First-principles data

GFN1-xTB (tight binding) run on Al2 As3 Ga1 (Imm2), +2% isotropic strain within the (001) plane finished: volume per atom = 22.8 Å^3/atom
r²SCAN+D3(BJ)-ATM run on O7 Sc1 Si2 Y1 (C2), +1.2% isotropic strain within the (001) plane (remark: doubtful) finished: directionally averaged hole effective mass (harmonic mean) = 2.222 mₑ
DFT-LDA run on As2 Ge2 Te5 (P-3m1), +2% uniaxial strain parallel to [11-20] finished: volume per atom = 25.9 Å^3/atom
GGA-PBE run on Co1 Mn1 O1 S1 (Cm), -2% uniaxial strain parallel to [010] finished: volume per atom = 13.6 Å^3/atom
GGA-PBE run on ZnBeSeTe (P3m1) finished: θ_D^el = 294.8 K
HSE06@PBE run on Al1 As2 Ga1 (P-4m2), -0.8% isotropic strain within the (001) plane finished: theoretical lowest direct bandgap = 1.949 eV
PET-OMat-S (machine-learned potential) run on orthorhombic KNbO3, -0.75% isotropic strain within the (100) plane finished: volume per atom = 13.6 Å^3/atom; vs experiment: unstrained KNbO3 (Amm2): volume 12.94 Å³/atom (diffraction)
rev-vdW-DF2 run on Bi1 Cd1 Sb1 Sn1 (Pmm2), -1% isotropic strain within the (100) plane (remark: doubtful) finished: energy relative to the unstrained structure = 0.763 meV atom⁻¹
r²SCAN run on Hf1 O6 Pb2 Zr1 (Fm-3m) finished: volume per atom = 14.2 Å^3/atom
GGA-PBEsol run on Ag1 F2 Li1 (R-3m) finished: formation enthalpy = -1.95 eV atom⁻¹
LAK run on Pb2ZrTiO6 (P4mm) finished: volume per atom = 14.2 Å^3/atom
CHGNet 0.3.0+D3(BJ) (machine-learned potential) run on Sc2AlN3 (P-3m1), -1.6% uniaxial strain along [0001] finished: softest optical mode frequency at q = 0 (negative if unstable) = 120.3 1/cm